DFT results

With HSE06@PBE, we obtain for gallium arsenide (+2.25% shear deformation between [110] and [001]) a calculated smallest direct gap of 1.020 eV. Experimentally, unstrained GaAs (zincblende, F-43m) has a band gap of 1.4 eV. With PET-OMat-S (machine-learned potential), we obtain for SnSi$_{7}$ (space group P$\bar{4}$m2, #115) a volume of 22 Å³ per atom. Calculations on GaAlN$_{2}$ (space group P3m1, #156) with PBEsol yield a volume of 11 Å³ per atom. With PBEsol, we obtain for GaAl$_{3}$N$_{4}$ (space group P$\bar{4}$m2, #115) ([001] axis strained uniaxially by +2%) a calculated smallest direct gap of 3.247 eV. When Al0.75Ga0.25N (alloy, wurtzite, P63mc) is measured, the band gap is 5.25 eV (film, 300 K, deep-UV photoluminescence). With GLLB-SC, we obtain for CaMg$_{2}$Bi$_{2}$ (space group P$\bar{3}$m1, #164) a hole mass (harmonic mean over directions) of 0.165 m_e. Measurements on it find a hole mass of 0.46 m_e (single crystal, density-of-states mass from room-temperature Seebeck and Hall data). With PET-OMAD-S (machine-learned potential), we obtain for Cs$_{2}$RbI$_{3}$ (space group P$\bar{3}$m1, #164) a formation energy of -1.6 eV per atom. Calculations on B2 ScPt with PBEsol yield a bulk modulus of 151 GPa. Calculations on Al (space group Fm-3m) (-0.75% biaxial strain in the (001) plane) with PBEsol yield a density of states within about 0.2 eV of the Fermi level of 0.382 states/eV per atom, a mean Fermi velocity of 14.86 10⁵ m/s, a Drude plasma energy (mean over directions) of 12.44 eV, a Drude plasma energy (in the basal plane) of 12.41 eV, a Drude plasma energy (along c) of 12.50 eV and a resistivity times mean free path, ρλ (mean over directions) of 5.006 10⁻¹⁶ Ω m². As measured, unstrained Al (Fm-3m) has a plasma energy of 15.2 eV (from fit of measured dielectric function to free-electron model, optical), a plasma energy of 12.5 eV (Drude fit to optical data), a plasma energy of 14.98 eV and a product of resistivity and mean free path of 7.6 10⁻¹⁶ Ω m² (single crystal, by Fuchs' model, residual resistivity against thickness). Calculations on niobium with GFN1-xTB (tight binding) yield a volume of 19 Å³ per atom. Experimentally, Nb (Im-3m) has a volume of 18.07 Å³/atom (diffraction). Calculations on L12 ScPt3 (space group Pm-3m) (+3% uniaxial strain along [001]) with PBEsol yield a resistivity times mean free path, ρλ (in the basal plane) of 9.945 10⁻¹⁶ Ω m², a resistivity times mean free path, ρλ (along c) of 10.73 10⁻¹⁶ Ω m², an energy relative to the unstrained cell of 9.190 meV/atom and a uniaxial stress, positive in tension of 6.293 GPa. Calculations on MgZn$_{2}$O$_{3}$ (space group P3m1, #156) with GW (G₀W₀@PBE) yield a calculated band gap of 2.6 eV. In experiments on MgZn2O3 (alloy, P63mc), the band gap is 3.99 eV (film, optical transmission). With r2SCAN, we obtain for 9R lithium a density of states within about 0.4 eV of the Fermi level of 0.436 states/eV per atom, a Drude plasma energy (mean over directions) of 6.757 eV, a Drude plasma energy (in the basal plane) of 6.672 eV, a Drude plasma energy (along c) of 6.923 eV, a resistivity times mean free path, ρλ (mean over directions) of 9.855 10⁻¹⁶ Ω m² and a resistivity times mean free path, ρλ (in the basal plane) of 9.959 10⁻¹⁶ Ω m². Measurements on Li (Im-3m) find a plasma energy of 6.4 eV (by fitting optical data) and a plasma energy of 6.4 eV (Drude fit to optical data). With PBEsol, we obtain for NaSbTe2 (space group R-3m) a shear modulus (Hill average) of 17.44 GPa, a Young's modulus (Hill average) of 44.06 GPa, an elastic constant C11 of 63.21 GPa, an elastic constant C12 of 17.89 GPa and an elastic constant C13 of 20.28 GPa. Calculations on LaRu2Si2 (space group I4/mmm) with r2SCAN yield a resistivity times mean free path, ρλ (along c) of 10.29 10⁻¹⁶ Ω m². With PBEsol, we obtain for tetragonal calcium disilicide a bulk modulus of 65 GPa. Calculations on Zr$_{2}$HfCN$_{2}$ (space group I4/mmm, #139) with LDA yield a density of states within about 0.2 eV of the Fermi level of 0.252 states/eV per atom. Calculations on TiMoC (space group P3m1) with PET-OMat-S (machine-learned potential) (remark: doubtful: the cell is unstable against strain in DFT) yield a shear modulus (Hill average) of 84.04 GPa, a Young's modulus (Hill average) of 222.8 GPa, an elastic constant C11 of 393.4 GPa, an elastic constant C12 of 131.2 GPa, an elastic constant C13 of 125.1 GPa and an elastic constant C33 of 371.3 GPa. Calculations on RhCuAl$_{2}$ (space group Fm$\bar{3}$m, #225) with PBE (remark: without LO-TO splitting) yield a highest zone-center phonon of 291 cm⁻¹. With LDA, we obtain for zinc-blende BP (space group F-43m) (+1% uniaxial strain along [111]) a volume of 11 Å³ per atom. In the lab, unstrained BP (F-43m) shows a volume of 11.77 Å³/atom (diffraction). With PET-OMAD-S (machine-learned potential), we obtain for Ge2Si (space group I41/amd) (+3% biaxial strain in the (001) plane) an energy relative to the unstrained cell of 13.65 meV/atom and a mean in-plane stress, positive in tension of 3.226 GPa. Calculations on zinc-blende InP (space group F-43m) (+2.4% uniaxial strain along [111]) with Vashishta (force field) yield an energy relative to the unstrained cell of 4.344 meV/atom and a uniaxial stress, positive in tension of 2.328 GPa. With HSE06@PBE, we obtain for hexagonal La2O2S (space group P-3m1) a calculated band gap of 4.4 eV. Calculations on GeSiC$_{2}$ (space group P$\bar{4}$m2, #115) with PBEsol yield a volume of 11 Å³ per atom. Calculations on Al$_{3}$Ag (space group P4/mmm, #123) with PBEsol yield a density of 4.823 g/cm³, a mean distance to the nearest neighbour of 2.820 Å, a lattice constant a of 2.852 Å, a lattice constant c of 7.991 Å and a mean distance from the Al site to its 12 nearest neighbours of 2.850 Å. With PBEsol, we obtain for Hf2CP (space group R3m) a volume of 19 Å³ per atom. Calculations on rock-salt potassium fluoride (pressurized to 9 GPa) with WC yield a volume of 16 Å³ per atom. As measured, KF (Fm-3m) at ambient pressure has a volume of 19.11 Å³/atom (diffraction). With PBEsol, we obtain for γ-CuTi-type ZrAg a volume of 19 Å³ per atom. In the lab, ZrAg (P4/nmm) shows a volume of 19.85 Å³/atom (diffraction). Calculations on strontium disilicide (space group R$\bar{3}$m, #166) with r2SCAN yield an elastic constant C13 of 21.58 GPa, an elastic constant C33 of 140.5 GPa, an elastic constant C44 of 42.91 GPa, a Drude plasma energy (mean over directions) of 1.873 eV, a Drude plasma energy (along c) of 2.324 eV and a resistivity times mean free path, ρλ (mean over directions) of 62.28 10⁻¹⁶ Ω m². With PBEsol, we obtain for WTaC (space group R3m, #160) a lowest optical phonon at the zone centre (negative if imaginary) of 136.2 cm⁻¹, a resistivity from phonons at 300 K (in the basal plane) of 17.68 μΩ cm, a resistivity from phonons at 300 K (along c) of 20.15 μΩ cm, an electron-phonon coupling constant λ of 0.517 and an electrons' mean free path at 300 K of 5.333 nm. With PBEsol, we obtain for W$_{2}$Ag (space group I4/mmm, #139) a density of 16.56 g/cm³, a mean distance to the nearest neighbour of 2.665 Å, a lattice constant a of 2.665 Å, a lattice constant c of 13.43 Å and a mean distance from the W site to its 12 nearest neighbours of 2.840 Å. Calculations on zinc oxide ((0001)-plane biaxial strain: -1.5%) with GLLB-SC yield a calculated smallest direct gap of 2.299 eV. When unstrained ZnO (P63mc) is measured, the band gap is 3.2 eV (300 K). Calculations on BaMg$_{2}$P$_{2}$ (space group P$\bar{3}$m1, #164) with r2SCAN yield a volume of 25 Å³ per atom.